Relaxed structures from a DFT study of Hf on Ge's site in GeTe (R3m)

They can include metastable forms and reference structures, such as a clean host or a free molecule. Learned potentials proposed many of the starting structures, and made any amorphous part.

A periodic cell (Ge24HfTe25, charge +2), relaxed in r2SCAN+rVV10 with forces of up to 0.48 eV/Å left:
50
Lattice="0 0 -10.8076 10.4285 6.0209 -3.6025 0 -12.0418 -3.6025" pbc="T T T"
Ge 10.421 -1.313 -14.607
Ge 8.132 -4.691 -14.533
Te 0.046 -9.487 -13.075
Te 8.268 4.757 -13.064
Te 2.151 -6.002 -12.995
Te 6.313 -6.002 -13.028
Te 4.218 -2.409 -12.954
Te 8.376 -2.415 -13.037
Te 6.287 1.185 -12.983
Ge 6.437 3.702 -11.062
Ge 4.253 0.011 -10.961
Ge 4.187 -7.237 -10.88
Ge 2.048 -3.653 -10.942
Ge 6.316 -3.647 -10.851
Ge 8.353 0.003 -10.872
Ge 10.425 -3.604 -10.845
Te 2.248 -1.262 -9.473
Te 2.134 -8.409 -9.407
Te 0.042 -4.772 -9.358
Te 4.214 -4.825 -9.4
Te 6.317 -1.179 -9.395
Te 8.399 2.426 -9.425
Te 8.378 -4.819 -9.331
Te 4.153 2.379 -9.339
Hf 0.058 0.019 -8.267
Ge 4.083 -2.382 -7.404
Ge 2.419 1.377 -7.361
Ge 2.089 -6.051 -7.273
Ge 6.174 -5.986 -7.347
Ge 0.02 -2.675 -7.326
Ge 8.302 -2.445 -7.341
Ge 6.272 1.196 -7.278
Ge 8.33 4.795 -7.245
Te 4.183 -7.211 -5.778
Te 2.111 -3.608 -5.83
Te 6.331 -3.624 -5.757
Te 4.229 0.008 -5.801
Te 8.367 0.019 -5.796
Te 0.042 -7.208 -5.744
Te 6.283 3.61 -5.748
Te 0.016 -0.004 -5.504
Ge 2.154 -8.39 -3.75
Ge 4.192 -4.84 -3.669
Ge 6.245 -1.213 -3.667
Ge 8.347 2.294 -3.744
Ge 4.105 2.355 -3.655
Ge 0.01 -4.772 -3.644
Ge 2.103 -1.231 -3.638
Te 0.026 -2.399 -2.128
Te 2.072 1.185 -2.123
